Calculated properties

BiGa2S4 (P4/nnc) was studied in r2SCAN, where its κL along a at 300 K (BTE, r2SCAN) equals 3.16 W/(m·K), its lattice thermal conductivity along the b axis at 300 K (BTE, r2SCAN) equals 3.16 W/(m·K), its c-axis phonon thermal conductivity κph at T = 300 K (Boltzmann transport equation, r²SCAN meta-GGA) equals 7.28 W/(m·K), its phonon MFP at 50% of cumulative κL at 300 K from the Boltzmann transport equation with r2SCAN equals 58.1 nm, its isotopically pure average lattice thermal conductivity at 300 K (r2SCAN, BTE) equals 4.60 W/(m·K) and its fractional four-phonon contribution to the inverse lifetime of heat-carrying phonons at 300 K from Boltzmann transport theory at the r2SCAN level equals 8.0 %. TeZn (F-43m) (temperature: 300) was studied in Boltzmann equation in PET-MAD, on a structure that the potential relaxed and DFT didn't, where its average lattice thermal conductivity at 300 K from the Boltzmann transport equation with a machine-learned potential equals 27.99 W/(m·K), its MLIP-BTE lattice thermal conductivity κL in the best-conducting direction at 300 K equals 27.99 W/(m·K), its smallest principal value of the MLIP-based BTE lattice thermal conductivity tensor at 300 K equals 27.99 W/(m·K), its MLIP-based Boltzmann-transport lattice thermal conductivity anisotropy (highest/lowest direction) at 300 K equals 1.00, its average isotopically pure lattice thermal conductivity at 300 K (BTE, machine-learning potential) equals 29.33 W/(m·K) and its phonon ⟨Γ/ω⟩ at 300 K (MLIP, BTE) equals 0.95 %. In the lab, TeZn (F-43m) shows a thermal conductivity of 18 W/(m K) (300 K). Within r2SCAN, chalcopyrite CuGaS2 (I-42d) (remark: without LO-TO splitting) is found to have a maximum zone-center phonon frequency (no LO-TO splitting) of 361 cm-1. As measured, it has a highest zone-centre phonon of 372 cm⁻¹ (chalcopyrite, Raman spectroscopy). alpha-O4Sr2V (I4/mmm) was studied in r2SCAN, where its elastic shear modulus equals 79 GPa and its Young's modulus equals 201 GPa. Nb3Mo (Pm-3m) was studied in r2SCAN, where its volume equals 17.9 Å³/atom. Within DD-RSH-CAM with spin-orbit coupling, wurtz-stannite Ag2HgGeS4 (Pmn21) is found to have a computed band gap of 1.70 eV. famatinite Cu3S4Sb (I-42m) was studied in r2SCAN+rVV10, where its mass density equals 4.78 g/cm³, its cohesive energy equals 3.75 eV per atom and its DOS at EF equals 0.125 per eV per atom. Measurements on Cu3S4Sb (I-42m) find a density of 4.687 g/cm³ (famatinite, 298 K, mineral, pycnometric). Within r2SCAN, AlCd3InO6(11-20) surface (R3m) is found to have a surface energy of 0.81 J/m². Within HSE06, Si2(CN2)N2 (Aea2) is found to have a computed band gap of 5.77 eV. Within r2SCAN+rVV10, Bi2Ge2Se5 (P-3m1) is found to have an elastic shear modulus of 26 GPa and a Young's modulus of 65 GPa. Within Boltzmann equation in r2SCAN, Pr2O2Se (P-3m1) is found to have a relative coherence contribution to the lattice thermal conductivity at 300 K (BTE, r2SCAN) of 0.76 %, a κph anisotropy ratio (max/min, 300 K, r2SCAN-BTE) of 1.46, a lowest directional κL at 300 K (r2SCAN) of 10.17 W/(m·K), a mean fractional phonon linewidth at T = 300 K from r²SCAN Boltzmann transport calculations of 1.30 % and an average κL at 300 K (BTE, r2SCAN) of 13.26 W/(m·K). Within r2SCAN, Ca2Ge2Pb (P4/mbm) is found to have an E_form of -0.60 eV per atom. Within B3LYP, AlNaSe2 (I4/mcm) is found to have a volume of 24.6 Å³/atom. Measurements on AlNaSe2 (C2/c) find a volume of 24.88 Å³/atom (diffraction). Within r2SCAN, Ga2S4Zn (P-42m) is found to have a κL along a at 300 K (BTE, r2SCAN) of 16.70 W/(m·K), a lattice thermal conductivity along the b axis at 300 K (BTE, r2SCAN) of 16.70 W/(m·K), a c-axis phonon thermal conductivity κph at T = 300 K (Boltzmann transport equation, r²SCAN meta-GGA) of 14.10 W/(m·K), a phonon MFP at 50% of cumulative κL at 300 K from the Boltzmann transport equation with r2SCAN of 131.0 nm, an isotopically pure average lattice thermal conductivity at 300 K (r2SCAN, BTE) of 16.53 W/(m·K) and a fractional four-phonon contribution to the inverse lifetime of heat-carrying phonons at 300 K from Boltzmann transport theory at the r2SCAN level of 7.0 %. CdMgO2 (Pna2_1) was studied in HSE06, where its computed smallest valence-to-conduction band separation at the same k-point equals 2.90 eV. Within vdW-DF-cx, S3TeW2 (P3m1) is found to have a computed band gap of 0.54 eV.